- MoIrSiGe [Pmm2]: GGA-PBE mean atomic volume 14.3 Å³/atom
- ZnGeO<sub>2</sub> [P4mm, tetragonal], at 1 GPa: rev-vdW-DF2 mean atomic volume 14.4 Å³/atom
- ordered In<sub>0.5</sub>Al<sub>0.5</sub>Sb [P3m1, trigonal]: GGA-PBE mean atomic volume 33.2 Å³/atom
- Sn<sub>2</sub>GeSi<sub>3</sub>N<sub>8</sub> [Pm, monoclinic], (001) biaxial strain, ε = +2.25%: GGA-PBEsol mean atomic volume 12.8 Å³/atom
- InGaNAs [P3m1, trigonal]: MACE-MPA-0 (machine-learned potential) mean atomic volume 19.5 Å³/atom
- WMnZn [Ama2, orthorhombic]: RPBE mean atomic volume 13.6 Å³/atom
- HfZrTi2NbN5 [Imm2], +2% uniaxial strain along [010]: GGA-PBEsol mean atomic volume 10.7 Å³/atom
- ε-InSe, (0001) biaxial strain, ε = -1.6%: PET-OMAD-S+D3(BJ) (machine-learned potential) mean atomic volume 26.7 Å³/atom
- Li<sub>2</sub>GeWO<sub>6</sub> [P4/m, tetragonal]: PBE+U mean atomic volume 10.4 Å³/atom
- alpha-CsReO<sub>4</sub> [I4<sub>1</sub>/amd, tetragonal]: MACE-MPA-0 (machine-learned potential) mean atomic volume 24.1 Å³/atom
- CdSiN<sub>2</sub> [P3m1, trigonal], at 3 GPa: SevenNet-0 (machine-learned potential) mean atomic volume 12.1 Å³/atom
- Ta2MoC3 [C2/m]: PET-OMat-S (machine-learned potential) mean atomic volume 11.0 Å³/atom
- ordered ZnSe<sub>0.2</sub>Te<sub>0.8</sub> [Imm2, orthorhombic], (001) biaxial strain, ε = +1.5%: GGA-PBEsol mean atomic volume 26.9 Å³/atom
- orthorhombic BaTiO<sub>3</sub>, (010) biaxial strain, ε = -0.75%: PET-OMat-S+D3(BJ) (machine-learned potential) mean atomic volume 13.0 Å³/atom [observed: unstrained BaTiO3 (Amm2): volume 12.87 Å³/atom (diffraction)]
- Pb2ZrTiO6 [P4/mmm], at 2.5 GPa: LAK mean atomic volume 13.6 Å³/atom
- TiMoS<sub>2</sub>Se<sub>2</sub> [P3m1, trigonal], uniaxially strained by +1.5% along [11-20]: PBE+D3(BJ) mean atomic volume 19.2 Å³/atom
- Rb<sub>3</sub>Au<sub>3</sub>Sb<sub>2</sub> [R-3m, rhombohedral], uniaxially strained by -1.5% along [0001]: PET-OMAD-S (machine-learned potential) mean atomic volume 31.8 Å³/atom [observed: unstrained Rb3Au3Sb2 (R-3m): volume 32.49 Å³/atom (diffraction)]
- Mg2Ni3Ga [R-3m]: GGA-PBEsol mean atomic volume 13.4 Å³/atom
- MgZn<sub>5</sub>O<sub>6</sub> [P3m1, trigonal], uniaxially strained by -1.5% along [1-100]: PET-MAD-S 1.6 (machine-learned potential) mean atomic volume 11.8 Å³/atom
- Ba<sub>2</sub>N [R-3m, rhombohedral]: PET-OMAD-S (machine-learned potential) mean atomic volume 34.3 Å³/atom [observed: volume 35.03 Å³/atom (293 K, diffraction)]
- AlB<sub>5</sub>N<sub>3</sub>P<sub>3</sub> [Amm2, orthorhombic]: PET-OMat-S+D3(BJ) (machine-learned potential) mean atomic volume 12.5 Å³/atom
- Cs<sub>2</sub>LiSbBr<sub>6</sub> [P4/mmm, tetragonal]: SevenNet-0 (machine-learned potential) mean atomic volume 37.5 Å³/atom
- C<sub>3</sub>Si<sub>5</sub> [P3m1, trigonal]: GGA-PBE mean atomic volume 11.9 Å³/atom
- TaNb3Si3Ge [Pm], +2.4% uniaxial strain along [001]: GGA-PBEsol mean atomic volume 16.0 Å³/atom
- SnBi<sub>2</sub>S<sub>6</sub> [R3, rhombohedral], (0001) biaxial strain, ε = +2%: PBE+D3(BJ) mean atomic volume 26.0 Å³/atom
- hexagonal BN: LDA mean atomic volume 8.7 Å³/atom [observed: volume 9.04 Å³/atom (diffraction)]
- Ti2ZrSnO8 [I-4], -2.4% uniaxial strain along [001]: PET-OMAD-S+D3(BJ) (machine-learned potential) mean atomic volume 10.3 Å³/atom
- Ru2CuAl [Pmn21], +4.5% biaxial strain in the (001) plane: GGA-PBEsol mean atomic volume 13.7 Å³/atom
- TaMo<sub>3</sub>S<sub>2</sub>Te<sub>6</sub> [P-6m2, hexagonal]: rev-vdW-DF2 mean atomic volume 23.6 Å³/atom
- ordered Ta<sub>0.5</sub>Nb<sub>0.5</sub>W [P2/m, monoclinic]: PET-MAD-S 1.6 (machine-learned potential) mean atomic volume 16.9 Å³/atom
- beta-CuCl, uniaxially strained by -2% along [11-20]: SevenNet-l3i5+D3(BJ) (machine-learned potential) mean atomic volume 18.7 Å³/atom [observed: unstrained CuCl (P63mc): volume 21.25 Å³/atom (diffraction)]
- rock-salt NiH: GGA-PBEsol mean atomic volume 6.2 Å³/atom